Computed values

PET-OMat-S+D3(BJ) (machine-learned potential) gives In2SSe2 (#164) ((0001) plane strained biaxially by -1%) a volume per atom of 24.1 A^3/atom.

DFT-PBEsol gives Ga2AlN3 (P3m1) (+2% biaxial strain in the (11-20) plane) a volume per atom of 11.4 A^3/atom.

When unstrained InGaO3 (P63/mmc) is measured, the volume is 11.42 Å³/atom (diffraction). SevenNet-0 (machine-learned potential) predicts that InGaO3 (R-3) (+1.6% uniaxial strain along [0001]) has a volume per atom of 11.7 A^3/atom.

DFT-PBE gives Bi2Ge2Te5 (#8) a volume per atom of 33.8 A^3/atom.

When Se2Si (Ibam) is measured, the volume is 28.25 Å³/atom (diffraction). PBE+D3(BJ) gives Se2Si (#72) a volume per atom of 27.0 A^3/atom.

DFT-PBEsol predicts that AlBi2O6Ru (#225) (at a pressure of 4 GPa) has a volume per atom of 11.2 A^3/atom.

DFT-PBE predicts that CdMnTe2 (#115) has a volume per atom of 33.4 A^3/atom.

DFT-PBE predicts that Al2CoRu (#123) has a volume per atom of 12.6 A^3/atom.

rVV10 gives GaIn3SSe3 (#156) ((0001) plane strained biaxially by +1%) a volume per atom of 29.1 A^3/atom.

DFT-PBEsol predicts that AlGaN2 (#156) has a volume per atom of 10.9 A^3/atom.

PBE+D3(BJ) gives MoReS3Se (#156) ((0001) plane strained biaxially by +1%) a volume per atom of 17.7 A^3/atom.

MACE-MPA-0 (machine-learned potential) gives N2NbSY (#187) a volume per atom of 15.2 A^3/atom.

In experiments on AlLaO3 (Pm-3m), the volume is 11.11 Å³/atom (diffraction). DFT-r2SCAN predicts that cubic AlLaO3 (#221) has a volume per atom of 10.8 A^3/atom.

DFT-PBEsol predicts that Mn2Ti2VZn3 (#38) (remark: doubtful) has a volume per atom of 13.6 A^3/atom.

Measurements on As2Ni (Pnnm) find a volume of 16.29 Å³/atom (diffraction). WC predicts that rammelsbergite (As2Ni) has a volume per atom of 16.4 A^3/atom.

DFT-PBE gives BiLi2S4Sb (#51) a volume per atom of 21.1 A^3/atom.

DFT-PBEsol gives Cu3ScSe3 (#148) ((0001) plane strained biaxially by -1.5%) a volume per atom of 17.5 A^3/atom.

PET-OMat-S (machine-learned potential) predicts that GePt6Si2 (#174) (-2% uniaxial strain parallel to [0001]) has a volume per atom of 15.1 A^3/atom.

PET-OMat-S (machine-learned potential) gives La2NiO6Ti (#123) a volume per atom of 12.2 A^3/atom.

In the lab, unstrained SnO2 (P42/mnm) shows a volume of 11.92 Å³/atom (diffraction). PET-OMAD-S (machine-learned potential) gives SnO2 (C2) (-2% biaxial strain in the (001) plane) a volume per atom of 26.1 A^3/atom.

As measured, unstrained Mn3NNi (Pm-3m) has a volume of 11.74 Å³/atom (diffraction). DFT-PBEsol predicts that Mn3NNi (#123) (+0.5% uniaxial strain parallel to [110]) has a volume per atom of 10.2 A^3/atom.

PET-OMAD-S (machine-learned potential) gives AsO10PSb2 (#5) (-0.75% uniaxial strain parallel to [001]) a volume per atom of 13.1 A^3/atom.

WC predicts that Ba2HfO6Pb (#123) has a volume per atom of 15.1 A^3/atom.

EAM (force field) gives Mo2Ti (#69) ((010) plane strained biaxially by +1%) a volume per atom of 16.4 A^3/atom.